Calculated properties

PBEsol predicts that the (100) surface of K5H4F (Immm) (5.9 Å film) has a surface energy of 0.36 J/m². PBEsol gives a neutral Cu-on-Fe antisite (CuFe) in AgCuFe2O4 (P-6m2, No. 187) (supercell of 32 atoms) (remark: doubtful: it relaxed to a cell whose proportions differ from the given one's by over 8%) a density of states within about 0.4 eV of the Fermi level of 0.632 states/eV per atom, a spin polarisation near the Fermi level of -76.75 %, a net spin moment of the cell of 8.929 μB and a largest spin moment on one atom of 1.118 μB. LDA gives a (111) slab of TiAl3 (roughly 11 angstroms thick) a work function of 4.61 eV. MACE-MPA-0 (machine-learned potential) gives a Sb atom occupying a Te lattice site (SbTe) (site 3 of 3) in Hf4S4SeTe3 (P1, No. 1) (1-in-6 replacement) (remark: doubtful: it includes the strain energy of another functional's geometry) a substitution energy of 1.38 eV. LDA+U gives Cs2CuMnI2Cl4 (Fmmm, No. 69) a largest spin moment on one atom of 4.417 μB. SevenNet-l3i5 (machine-learned potential) predicts that RbNiBr3 (P6_3/mmc, No. 194) (remark: not the ground state) has a volume of 30.2 Å³ per atom. Measurements on it find a volume of 28.40 Å³/atom (diffraction). r2SCAN gives HfZrTi2Al3 (Amm2) a volume of 17.7 Å³ per atom. HISS predicts that Ca2Ni3AlSi4 (P-4m2, No. 115) has a density of states within about 0.4 eV of the Fermi level of 0.284 states/eV per atom. HSE06 predicts that an Ag atom occupying an In lattice site (AgIn) in Mg5PdIn (P4/mmm, No. 123) (1-in-4 replacement) has a substitution energy of 0.29 eV. HSE06 predicts that the (11-20) surface of InGa3N2As2 (P3m1) (9.1 Å film) has a calculated band gap of 0.55 eV. r2SCAN gives the (110) surface plane of fcc Ni (3.7 Å thick film) a density of states within about 0.2 eV of the Fermi level of 1.258 states/eV per atom, a spin polarisation near the Fermi level of -76.19 % and a largest spin moment on one atom of 0.843 μB. r2SCAN gives Al2PAs (C2/m) a lattice constant a of 13.20 Å, a lattice constant b of 3.679 Å and a lattice constant c of 6.377 Å.